compound	space group	case	functional	remark	result	experiment
rhombohedral caesium hexafluorobismuthate (CsBiF6)	R-3, rhombohedral	-	DFT (LDA)	doubtful	hole mass (harmonic mean over directions) 4.948 m_e	-
cubic aurous bromide (AuBr)	Fm-3m, cubic	-	DFT-PBE	-	volume 24.1 Å³/atom	AuBr (I41/amd): volume 27.85 Å³/atom (diffraction)
tetragonal SnSi9	I-4m2, tetragonal	uniaxial [001] strain of +1%, laterally clamped	GFN1-xTB (tight binding)	-	calculated smallest direct gap 0.426 eV	-
hexagonal AuTlGe	P6_3mc, hexagonal	-	DFT-PBEsol	-	formation energy 0.11 eV/atom	-